Simulation summary

Calculations on boron phosphide in P63/mmc with WC yield a ΔE_f of 0.6 eV per atom. As measured, BP (F-43m) has a formation enthalpy of -115 kJ/mol (give or take 0.024, from β-rhombohedral boron and white phosphorus, at 298 K, by fluorine combustion calorimetry).

Calculations on PtS3SeTi in P3m1 with optPBE-vdW yield a ΔE_f of -0.6 eV per atom.